DFT results

According to rSCAN, the (11-20) surface of BeGeAs2 (space group P3m1) (9.5 Å film) has an electron affinity (EA) of 4.75 eV.
At the DFT-LDA level, a 2D slab of ordered Sn₀.₅Ge₀.₅Bi₂Te₄ (space group C2/m) (1L) shows an electron affinity (EA) of 4.57 eV.
According to HSE, a (010)-oriented surface of ordered PbS₀.₈Te₀.₂ (space group C2/m) (t_film = 6.5 Å) has an electron affinity (EA) of 4.09 eV.
According to r²SCAN, the (110) surface of In2PAs (space group I-42d) (12.9 Å film) has an electron affinity (EA) of 4.10 eV.
At the r2SCAN+D3(BJ) level, the (010) surface of InGaAlAs3 (space group Imm2) (6.2 Å film) shows an electron affinity (EA) of 4.70 eV.
According to HSE06@PBE, a (101)-oriented surface of argutite (germania) (t_film = 7.3 Å) has an electron affinity (EA) of 4.54 eV.
At the HSE03 level, a 2D slab of ordered GeS₁.₄Se₀.₆ (remark: doubtful) shows an electron affinity (EA) of 5.57 eV.
At the LAK level, a (112̄0)-oriented surface of beryllium zinc sulfide BeZn₂S₃ (space group P3m1) (t_film = 3.7 Å) shows an electron affinity (EA) of 2.69 eV.
According to optB86b-vdW, a 2D slab of hafnium titanium sulfide Hf₂TiS₆ (space group C2/m) (1L) has an electron affinity (EA) of 5.72 eV.
According to r²SCAN, the (010) surface of Ge2STe (space group Cm) (4.0 Å film) has an electron affinity (EA) of 3.97 eV.
According to HSE, a neutral selenium monovacancy (V_Se) (next to 3 Sb) in a sheet of GeSb₂Se₂Te₂ (calculated in a cell of 28 atoms) (remark: doubtful) has an electron affinity (EA) of 5.68 eV.
According to HSE, a (112̄0)-oriented surface of Al₅P₃N₂ (space group R3m) (t_film = 3.6 Å) has an electron affinity (EA) of 3.29 eV.
According to HSE, the (11-20) surface of MgZnSe2 (space group P3m1) (4.1 Å film) has an electron affinity (EA) of 2.97 eV.
According to GGA-PBEsol, the (100) surface of HfZrO4 (space group P21) (10.1 Å film) has an electron affinity (EA) of 3.77 eV.
According to GGA-PBEsol, a (112̄0)-oriented surface of CuPt-ordered InAs₀.₅Sb₀.₅ (space group R3m) (t_film = 6.7 Å) has an electron affinity (EA) of 4.54 eV.
At the HSE06@PBE level, a (100)-oriented surface of SrCdSbF (space group P4/nmm) (t_film = 6.6 Å) shows an electron affinity (EA) of 2.79 eV.
At the GGA-PBEsol level, the (100) surface of Tl2ZnGeSe4 (space group I-42m) (4.0 Å film) shows an electron affinity (EA) of 4.63 eV.
At the HSE level, a 2D slab of alpha-germanium monoselenide (number of layers: 3) shows an electron affinity (EA) of 3.45 eV. Measurements on GeSe (Pnma) find an electron affinity of 4.27 eV (ionisation energy less the band gap).
At the RPBE level, the (10-10) surface of h-MgO (space group P63/mmc) (18.1 Å film) shows an electron affinity (EA) of 1.88 eV. Measurements on MgO (Fm-3m) find an electron affinity of 0.85 eV.
At the PW91 level, a (100)-oriented surface of rutile (titania) (t_film = 11.5 Å) shows an electron affinity (EA) of 5.63 eV. Experimentally, TiO2 (rutile, P42/mnm) has an electron affinity of 3.9 eV (approximate).
At the GGA-PBEsol level, the (001) surface of Cs2Se (space group Pnma) (16.0 Å film) shows an electron affinity (EA) of 1.19 eV.
According to GGA-PBEsol, the (110) surface of chalcopyrite ZnSnP2 (space group I-42d) (6.0 Å film) has an electron affinity (EA) of 5.10 eV. When ZnSnP2 (chalcopyrite, I-42d) is measured, the electron affinity is 4.25 eV.
According to GGA-PBEsol, a (110)-oriented surface of chalcopyrite zinc silicon phosphide (space group I4̄2d) (t_film = 9.5 Å) has an electron affinity (EA) of 4.69 eV.
At the GGA-PBE level, a (112̄0)-oriented surface of ordered PbS₀.₈Se₀.₂ (space group R3̄m) (t_film = 8.4 Å) shows an electron affinity (EA) of 3.33 eV.
According to RPBE+D3, a (110)-oriented surface of beryllium zinc oxide BeZnO₂ (space group I4̄2d) (t_film = 9.1 Å) has an electron affinity (EA) of 3.45 eV.
At the HSE06@PBE level, a 2D slab of SnAsSe₃ (space group R3̄) (1L) shows an electron affinity (EA) of 4.55 eV.
According to HSE06@PBE, a (110)-oriented surface of silicon dioxide (space group C222₁) (t_film = 12.9 Å) has an electron affinity (EA) of 3.95 eV. Experiment gives SiO2 (amorphous) an electron affinity of 0.9 eV (300 K, approximate).
According to r²SCAN, a thin film exposing the (110) face of lithium tetrafluoroaluminate (about 9 Å thick, with hydrogen in place of the outermost fluorine) has an electron affinity (EA) of 1.61 eV.
At the HSE06@PBE level, a (010)-oriented surface of rubidium aluminate (space group Pna2₁) (t_film = 8.0 Å) shows an electron affinity (EA) of 1.54 eV.
At the GGA-PBEsol level, a (100)-oriented surface of Al₃P₂As (space group Imm2) (t_film = 5.9 Å) shows an electron affinity (EA) of 5.22 eV.
At the GGA-PBE level, a (010)-oriented surface of magnesium zinc oxide MgZn₂O₃ (space group Imm2) (t_film = 14.7 Å) shows an electron affinity (EA) of 4.50 eV.
According to HSE06@PBE, a (100)-oriented surface of ordered InTe₀.₅S₀.₅ (space group Pmn2₁) (t_film = 8.4 Å) has an electron affinity (EA) of 4.28 eV.